First-principles data

| compound | symmetry | case | functional | remark | result | observed |
|---|---|---|---|---|---|---|
| monoclinic WO3 | P21/c | - | r²SCAN | - | lattice constant a 7.425 Å; lattice constant b 7.431 Å; lattice constant c 10.62 Å; β of the conventional cell 133.4 ° | a = 7.297, b = 7.528, c = 7.68 Å (monoclinic, powder, P21/n setting, XRD Rietveld refinement, on the paper's own axes) |
| Yb2Ni4As3P | Amm2, no. 38 | - | HSE | - | volume 15.6 Å³/atom | - |
| ScRu6P4 | P-6m2, no. 187 | - | r²SCAN | - | density of states within about 0.4 eV of the Fermi level 0.435 states/eV per atom | - |
| BaCaGe | Pnma, no. 62 | Bi-on-Ca substitution (Bi_Ca), on 1 of 8 sublattice sites | LDA | doubtful: it includes the strain energy of another functional's geometry | substitution energy 0.51 eV | - |
| ordered GaP0.375As0.625 | P2, no. 3 | neutral interstitial As (As_i), 32-site supercell | HISS | doubtful | calculated widest gap near the Fermi level 0.713 eV | - |
| MnRuCoGa | F-43m | (110) surface, 6.1 Å film | r²SCAN | - | magnetic moment 1.29 μB/atom | - |
| FeCo5B2 | P2_1, no. 4 | - | r²SCAN | - | density 8.226 g/cm³; mean distance to the nearest neighbour 2.032 Å; lattice constant a 4.394 Å; lattice constant b 6.585 Å; lattice constant c 5.194 Å; β of the conventional cell 91.50 ° | - |
| Mn3Si (trimanganese silicide) | Pmmn, no. 59 | (100) surface plane, 4.1 Å thick | GGA-PBEsol | doubtful | work function 4.79 eV | - |
| Sn5SiGe4 | Cm | - | r²SCAN | - | density 5.332 g/cm³; mean distance to the nearest neighbour 2.563 Å; lattice constant a 22.41 Å; lattice constant b 4.293 Å; lattice constant c 6.132 Å; β of the conventional cell 105.6 ° | - |
| ScGaAl2N4 | Cmmm, no. 65 | Si-on-Ga substitution (Si_Ga), on 1 of 4 sublattice sites | GGA-PBEsol | doubtful | net spin moment of the cell 0.400 μB; largest spin moment on one atom 0.109 μB | - |
| TaWCo4 | P-3m1, no. 164 | (10-10) surface plane, 12.1 Å thick | EV93 | - | density of states within about 0.2 eV of the Fermi level 1.394 states/eV per atom | - |
| LaSc5Zn4 | - | (101)-oriented slab, slab thickness of about 10 Å, indexed in the ordered cell, Sc atoms nearest the surface replaced with Hf | GGA-PBEsol | - | density of states within about 0.2 eV of the Fermi level 1.283 states/eV per atom | - |